PBEsol run on InGaAl2Sb4 (Pm), -0.5% uniaxial strain along [001] (remark: doubtful: the gap is so narrow that the bands may be inverted) finished: me* = 0.04 m0
PW91 run on tetragonal LaLiP2O7 (I-4m2, no. 119) (remark: doubtful) finished: density of electronic states g(E) within roughly 0.4 eV on either side of the Fermi level = 0.067 states/eV per atom
PBEsol run on rhombohedral ordered Sn0.5Ge0.5 (R3m, no. 160) finished: cell volume per atom = 29 A^3/atom
PET-MAD-S 1.6 (machine-learned potential) run on trigonal intermetallic InAl2Bi3 (P3m1, no. 156) finished: VRH shear modulus G = 22.58 GPa, Young's modulus (Voigt–Reuss–Hill average) = 57.50 GPa, second-order elastic constant C11 = 77.59 GPa, second-order elastic constant C12 = 27.29 GPa, second-order elastic constant C13 = 21.92 GPa, second-order elastic constant C33 = 82.82 GPa
PBE run on ScNi2 (Fd-3m), +0.5% biaxial strain in the (001) plane finished: density of electronic states g(E) within roughly 0.2 eV on either side of the Fermi level = 0.782 states/eV per atom, total energy per atom referenced to zero strain = 0.406 meV atom⁻¹, average in-plane normal stress (+ tensile, − compressive) = 0.934 GPa
PBE+U run on tetragonal sodium lanthanum vanadium oxide (Na2La2V3O10) (I4/mmm, no. 139) finished: cell volume per atom = 12 A^3/atom
LDA run on tetragonal intermetallic IrCu2 (I4/mmm, no. 139), (110)-plane biaxial strain: -1% finished: density of electronic states g(E) within roughly 0.2 eV on either side of the Fermi level = 0.869 states/eV per atom, average Fermi velocity = 3.883 10⁵ m/s, total energy per atom referenced to zero strain = 2.256 meV atom⁻¹, average in-plane normal stress (+ tensile, − compressive) = -3.158 GPa
PBE run on trigonal thallium manganese cobalt bromide (Tl2MnCoBr6) (P-3m1, no. 164), (0001)-plane biaxial strain: +0.75% finished: magnetic moment per atom = 0.8 μB per atom
LDA run on orthorhombic intermetallic Mn2Fe3Co3 (Pmm2, no. 25) finished: magnetic moment per atom = 0.1 μB per atom
SevenNet-0 (machine-learned potential) run on tetragonal lead titanium niobium oxide (Pb2TiNbO6) (P4/mmm, no. 123) finished: VRH shear modulus G = 69.62 GPa, Young's modulus (Voigt–Reuss–Hill average) = 183.4 GPa, second-order elastic constant C11 = 256.4 GPa, second-order elastic constant C12 = 135.0 GPa, second-order elastic constant C13 = 109.3 GPa, second-order elastic constant C33 = 285.0 GPa
r2SCAN run on Hf4CoIr3Sb4 (P-43m), +1.5% uniaxial strain along [111] finished: cell volume per atom = 20 A^3/atom
revPBE+D3 run on rhombohedral ordered Cd0.5Zn0.5Se (R3m, no. 160) finished: theoretical electronic band gap = 0.7 eV [experimental value: Cd0.5Zn0.5Se (alloy, F-43m): band gap 2.1 eV (experimental value quoted from Adachi's 2009 compilation)]